| Crystal | Symmetry | observed | Method | Calculated lowest direct bandgap [eV] |
|---|---|---|---|---|
| Pb2ZrSnO6 | P4/mmm | - | PBE | 2.332 |
| wurtzite-derived MgGeN2 | - | MgGeN2 (Pna21): band gap 4.28 eV (film, optical transmittance) | TPSS | 2.596 |